* MnNiSb (I-4m2, No. 119): GGA-PBEsol (remark: not the ground state) theoretical band gap 0.00 eV; vs measured: MnNiSb (C1_b half-Heusler, F-43m): band gap = 0 eV (metallic, no gap)
* Sr2TiNbO6 (I4/m), -2% uniaxial strain along [100]: PW91 theoretical band gap 0.00 eV
* Ag3RbO2 (P-3m1, No. 164), on the lattice of CsAg3O2: GGA-PBE theoretical band gap 1.25 eV
* Al3Pt (P2/m, No. 10): GGA-PBE theoretical band gap 0.00 eV
* AlBNAs (P3m1, No. 156): rev-vdW-DF2 theoretical band gap 0.00 eV
* BC2N (Pmm2), -2.25% biaxial strain in the (100) plane: HSE06@PBE theoretical band gap 2.92 eV; vs measured: unstrained BC2N (phase not stated): band gap = 2.1 eV (indirect, high-resolution EELS)
* D022 Al3Zr: GGA-PBE theoretical band gap 0.00 eV; vs measured: Al3Zr (tetragonal, I4/mmm): band gap = 0 eV (a metal, no gap)
* low cristobalite (SiO2): GW (G0W0 from PBE) theoretical band gap 8.71 eV; vs measured: SiO2 (quartz, P3121): band gap = 9.0 eV (approximate)
* Sc3YIn4N8 (P3m1, No. 156), -1% biaxial strain in the (11-20) plane: LAK theoretical band gap 1.50 eV
* chalcopyrite CdGeP2, +1.5% uniaxial strain along [100]: HSE06@PBE theoretical band gap 1.50 eV; vs measured: unstrained CdGeP2 (I-42d): band gap = 1.8 eV (0 K)
* Ta2Mn2O7 (Fd-3m, No. 227), +1.6% biaxial strain in the (001) plane: PBEsol+U (remark: not the ground state) theoretical band gap 1.93 eV
* PtZrS4 (P2/m, No. 10), +6.75% shear strain between [010] and [001]: GW (G0W0 from LDA) theoretical band gap 1.01 eV
* InScN2 (Pmn21, No. 31), +1.6% uniaxial strain along [001]: B3PW91 theoretical band gap 2.81 eV
* vacancy-ordered double perovskite PdCs2I6, +2% uniaxial strain along [110], other dimensions held: WC theoretical band gap 0.00 eV
* cuprite Cu2O: GGA-PBE theoretical band gap 0.61 eV; vs measured: band gap = 2.1 eV (direct)
* Ti2N2O (Cmc21, No. 36), -1% biaxial strain in the (100) plane: PBE0 theoretical band gap 4.04 eV
* SnGe2SiO8 (Cmm2, No. 35): HSE06@PBE theoretical band gap 3.20 eV
* BiNbI (P3m1, No. 156): PBE+D3(BJ) theoretical band gap 0.00 eV
* ZnCd2MgO4 (P3m1, No. 156): HSEsol theoretical band gap 1.40 eV
* SnSe2, 2D sheet: HSE theoretical band gap 1.47 eV
* monoclinic Y2O3 (C2/m): r²SCAN theoretical band gap 4.63 eV; vs measured: Y2O3 (cubic bixbyite, Ia-3): optical gap = 5.71 eV (powder, diffuse reflectance)
* GaAl2P2As (Cm): HSE06@PBE theoretical band gap 2.29 eV
* LiBr (F-43m, No. 216): GW (G0W0 from PBE) theoretical band gap 7.40 eV; vs measured: LiBr (Fm-3m): band gap = 7.6 eV
* AuLiTe (Fddd, No. 70), +3% uniaxial strain along [010]: HSE06@PBE theoretical band gap 1.66 eV
* MoTiTe4 (P-6m2, No. 187): rev-vdW-DF2 theoretical band gap 0.00 eV
* Zn2SSe (P-4m2, No. 115), +1.5% biaxial strain in the (001) plane: GW (G0W0 from LDA) theoretical band gap 2.24 eV
* SnTi2Sr3O9 (P4/mmm, No. 123): PBE0 theoretical band gap 4.09 eV
* GaInPAs (P3m1, No. 156), -1% uniaxial strain along [0001]: GGA-PBE theoretical band gap 0.21 eV
* Pt2SnTeS2Se3, 2D sheet: r²SCAN theoretical band gap 1.30 eV
* YGa3N4 (P-6m2): LAK theoretical band gap 0.49 eV
* perovskite-type NbRbO3 (Amm2, No. 38), -4.5% biaxial strain in the (001) plane, other dimensions held: GW (G0W0 from PBE) theoretical band gap 3.33 eV
* zinc-blende CdS (F-43m): HSE03 theoretical band gap 1.87 eV; vs measured: band gap = 2.31 eV (zincblende)